Computed values

| Compound | Space group | Case | Functional | Remark | Result | experimental value |
|---|---|---|---|---|---|---|
| NiWB2 | Pm | - | PET-OMat-S (machine-learned potential) | - | volume 9.5 Å3/atom | - |
| CaSn₂ | P2₁/m, no. 11 | - | GGA-PBEsol | - | volume 26.6 Å3/atom | - |
| Cd3Hg2Se3Te2 | Cm | - | HSE | - | calculated energy gap 0.49 eV | - |
| KTaSe₂ | P6̄m2, no. 187 | - | r²SCAN | - | volume 22.6 Å3/atom | - |
| Ca3SrNb2O9 | P-3m1 | - | r²SCAN+D3(BJ) | - | E_f -3.07 eV atom⁻¹ | - |
| BaNb₂F₆ | P3̄1m, no. 162 | - | MS2 | - | calculated energy gap 0.16 eV | - |
| CsRb₂At₃ | P3̄m1, no. 164 | biaxial ε∥ = -0.5%, (0001) plane | HSE | - | calculated energy gap 3.94 eV | - |
| Mg₉InGa₂ | P4/mmm, no. 123 | - | GGA-PBEsol | - | lowest q = 0 optical phonon frequency ν_opt (minus sign if imaginary) 60.43 cm^-1 | - |
| BeZn2Ge3As6 | C2 | - | GGA-PBEsol | - | volume 21.4 Å3/atom | - |
| Ti₈Pd | I4/mmm, no. 139 | - | EAM (force field) | doubtful: it relaxed to a cell whose proportions differ from the given one's by over 8% | bulk modulus K 122 GPa | - |
| TaVSn₂ | I4mm, no. 107 | - | PET-OMAD-S (machine-learned potential) | - | volume 20.5 Å3/atom | - |
| AgGaSn2 | P4/mmm | - | HSE | - | volume 22.6 Å3/atom | - |
| Ta₂NbMo₃ | P4/mmm, no. 123 | - | r²SCAN | - | ab-plane electron-phonon resistivity at 300 K 4.668 μΩ cm; c-axis electron-phonon resistivity at 300 K 5.799 μΩ cm; λe-ph 0.274; electronic MFP λe (T = 300 K) 15.10 nm | - |
| Mg3HfZr2Ir3In3 | Imm2 | - | r²SCAN | doubtful | electron band mass 1.06 mₑ | - |
| IrSn₂ | P4₂/mnm, no. 136 | - | rSCAN | - | electronic density of states near the Fermi level (within about 0.2 eV) 0.273 states/eV per atom | - |
| hcp Hf | P63/mmc | +0.5% biaxial strain in the (10-10) plane | HSE | - | calculated energy gap 0.00 eV | unstrained Hf (P63/mmc): band gap = 0 eV (a metal, no gap) |
| LaCo₃Pd₂ | Cmmm, no. 65 | uniaxial strain ε = -3% along [010] | r²SCAN | - | lowest q = 0 optical phonon frequency ν_opt (minus sign if imaginary) 74.63 cm^-1 | - |
| Zr₃RhSi₃Ge₂ | P6̄2m, no. 189 | - | PET-MAD-S 1.6 (machine-learned potential) | - | E_f -0.58 eV atom⁻¹ | - |
| Y₃CuGa₂Al₃ | P6̄2m, no. 189 | - | GGA-PBEsol | without LO-TO splitting | highest-frequency Γ mode without LO–TO splitting 304 cm^-1 | - |
| ScTi₄Cu | P4/mmm, no. 123 | - | r²SCAN | - | E_f -0.01 eV atom⁻¹ | - |
| Sc2Mn2Ni3Ru | Fmmm | - | HSE | - | volume 14.7 Å3/atom | - |
| Rb2LuGaCl6 | R-3 | - | GGA-PBEsol | doubtful | hole conductivity effective mass (directional harmonic mean) 0.812 mₑ | - |
| stannite Ag₂ZnSiS₄ | - | - | B3PW91 | - | calculated lowest direct bandgap 2.800 eV | Ag2ZnSiS4 (Pc): optical gap = 3.28 eV |
| Sc₂BaSnO₆ | R3, no. 146 | - | GGA-PBEsol | doubtful | hole conductivity effective mass (directional harmonic mean) 2.201 mₑ | - |
| AgZnGaS₃ | Cm, no. 8 | - | GGA-PBEsol | - | bulk modulus K 74 GPa | - |
| In₂LuAlSe₄S₂ | P1, no. 1 | - | r²SCAN | - | average bond length from Se to its 4 closest atoms 2.723 angstrom | - |
| SrAl₂SnO₆ | R3̄, no. 148 | - | r²SCAN+D3(BJ) | - | volume 13.2 Å3/atom | - |
| MnPd3O6 | Cmmm | - | PBEsol+DMFT | - | largest screened d-shell local moment in the paramagnetic phase 4.780 μB; max. d-shell μ_inst 4.803 μB | - |
| ZnHgSn₂P₃Sb | P1, no. 1 | - | GGA-PBEsol | - | E_f -0.04 eV atom⁻¹ | - |
| Mg₅Zn | P6̄2m, no. 189 | - | vdW-DF3-opt1 | - | volume 20.4 Å3/atom | - |
| Mg₆Zr₂NbPb₃ | C2/m, no. 12 | - | r²SCAN | - | lowest q = 0 optical phonon frequency ν_opt (minus sign if imaginary) 68.91 cm^-1 | - |
| BaRhAl₆ | P4/mmm, no. 123 | - | rSCAN | - | volume 20.5 Å3/atom | - |